DFT results

SnGe7Si4 (No. 1) / PBEsol (remark: doubtful: it relaxed to a cell whose proportions differ from the given one's by over 8%) / highest zone-centre vibration of the computed cell: 459.3 cm⁻¹ / energy of mixing from Ge2Si and Sn2Si in the Imma structure: 10.68 meV/atom
In3GaAs4 (No. 38) / PET-OMAD-S (machine-learned potential) / highest zone-centre vibration of the computed cell: 239.9 cm⁻¹ / energy of mixing from InAs and GaAs in the P42/mnm structure: 13.71 meV/atom
Cs4Sn4BrCl11 (No. 6) / r2SCAN / highest zone-centre vibration of the computed cell: 277.4 cm⁻¹
Al3GaP2AsSb (No. 25) / PBEsol+D3(BJ)-ATM+SOC / highest zone-centre vibration of the computed cell: 418.9 cm⁻¹ / energy of mixing from Ga4P2AsSb and Al4P2AsSb in the Pmm2 structure: 11.25 meV/atom
Sr2Au3Si (Pmm2) / PET-MAD-S 1.6 (machine-learned potential) / highest zone-centre vibration of the computed cell: 335.4 cm⁻¹
AlGaV2O8 (No. 8) / HSE06 / highest zone-centre vibration of the computed cell: 1018 cm⁻¹ / energy of mixing from AlVO4 and GaVO4 in the C2/m structure: 5.532 meV/atom
AlNbO4 (P2/c) / HSE06 / highest zone-centre vibration of the computed cell: 861.7 cm⁻¹
TiCo2Al3 (No. 123) / MACE-MPA-0 (machine-learned potential) / highest zone-centre vibration of the computed cell: 363.9 cm⁻¹
NaMnSb (No. 129), uniaxial [100] strain of -1% / HSE06 / highest zone-centre vibration of the computed cell: 204.7 cm⁻¹ / largest spin moment on one atom: 4.590 μB / energy relative to the unstrained cell: 0.388 meV/atom / uniaxial stress, positive in tension: -0.512 GPa; vs measured: unstrained NaMnSb (P4/nmm): ordered moment = 4.08 μB (powder, for Mn, 24 K, neutron diffraction)
Ag2ZnGeS4 (Pc) / HSE06 / highest zone-centre vibration of the computed cell: 395.5 cm⁻¹
RhNiIn2 (No. 123) / MACE-MPA-0 (machine-learned potential) / highest zone-centre vibration of the computed cell: 205.6 cm⁻¹
Ti3Ru3Ir2RhAl3 (No. 44) / PET-OMat-S (machine-learned potential) / highest zone-centre vibration of the computed cell: 349.3 cm⁻¹ / energy of mixing from TiRuRhAl and TiRuIrAl in the F-43m structure: 0.265 meV/atom
InAl3P3As (No. 38) / MACE-MPA-0+D3(BJ) (machine-learned potential) / highest zone-centre vibration of the computed cell: 433.2 cm⁻¹
Al2B2AsP3 (No. 6) / HSE06 / highest zone-centre vibration of the computed cell: 713.0 cm⁻¹ / energy of mixing from AlBP2 and AlBAs2 in the Pmn21 structure: -16.38 meV/atom
Cs4RbAgO2Te (P4/mmm) / r2SCAN / highest zone-centre vibration of the computed cell: 509.8 cm⁻¹ / energy of mixing from Cs5AgO2Te and Rb5AgO2Te in the P4/mmm structure: 7.568 meV/atom
In2O2ClBr (No. 25) / MACE-MPA-0+D3(BJ) (machine-learned potential) / highest zone-centre vibration of the computed cell: 579.7 cm⁻¹
CuAu-I-type MnPd, +3% uniaxial deformation along [001], cell otherwise fixed / PET-OMat-S (machine-learned potential) (remark: doubtful: it relaxed to a cell whose proportions differ from the given one's by over 8%) / highest zone-centre vibration of the computed cell: 198.8 cm⁻¹ / energy relative to the unstrained cell: 5.652 meV/atom / uniaxial stress, positive in tension: 3.860 GPa
Zr3Pt3GeSi2 (No. 44) / HSE06 / highest zone-centre vibration of the computed cell: 324.4 cm⁻¹
TbCo2Si2 (No. 139) / PET-OMat-S (machine-learned potential) / highest zone-centre vibration of the computed cell: 408.3 cm⁻¹
InScAlN3 (No. 12) / HSE06 / highest zone-centre vibration of the computed cell: 692.3 cm⁻¹
MoWTe4 (No. 187), superlattice with a 1 + 1 repeat / r2SCAN+rVV10 / highest zone-centre vibration of the computed cell: 291.6 cm⁻¹
H2As2ZrO6 (No. 164) / rVV10 / highest zone-centre vibration of the computed cell: 2186 cm⁻¹
ZrZn5 (No. 10) / PET-OMAD-S (machine-learned potential) / highest zone-centre vibration of the computed cell: 285.5 cm⁻¹
Na2BrCl (No. 65) / PBEsol / highest zone-centre vibration of the computed cell: 205.6 cm⁻¹